chalcostibite CuSbS2 in Pnma, at 2 GPa | r²SCAN | lowest optical phonon at the zone centre (negative if imaginary) 32.50 cm⁻¹ | mean lattice thermal conductivity at 300 K 3.699 W/(m K) | mean lattice thermal conductivity at 300 K with a single isotope of each element 3.712 W/(m K); vs experimental value: CuSbS2 (Pnma) at ambient pressure: thermal conductivity 1.5 W/(m K) (300 K)
rubidium hexafluorobromate(V) (RbBrF₆) in R-3m, +1.5% biaxial strain in the (10-10) plane | r2SCAN+D3(BJ)-ATM | volume 16.5 Å³ per atom
Cd₅S₃Se₂ in I-4m2 | r²SCAN | volume 26.7 Å³ per atom
RaSrSTe in R3m, +1% uniaxial strain along [0001] | PBEsol | static dielectric constant 13.4
ZnMoNb₂ in P4/mmm | rSCAN | density of states within about 0.2 eV of the Fermi level 0.473 states/eV per atom
Al₃RhNi in Cmcm | HSE06 | bulk modulus 164 GPa
NbZr₃N₄ in Pm-3m | RPA@r2SCAN | formation energy -1.64 eV per atom
monoclinic CaGe₂O₅, -2% uniaxial strain along [010] | r²SCAN | longest distance from Ge to its first shell of neighbours 1.945 Å | mean transverse strain 0.602 %
β-tin(IV) nitride in P6₃/m | r²SCAN (remark: doubtful) | hole mass (harmonic mean over directions) 2.594 m_e
InSeS in P2₁/c | PBEsol | transverse speed of sound in a polycrystal 1.757 km/s | elastic Debye temperature 197.8 K
BAl₅N₄P₂ in P3m1 | PBEsol | density of states within about 0.4 eV of the Fermi level 0.095 states/eV per atom
Pd₆MgSr in P4/mmm | HSE06 (remark: doubtful: it includes the strain energy of another functional's geometry) | formation energy -0.54 eV per atom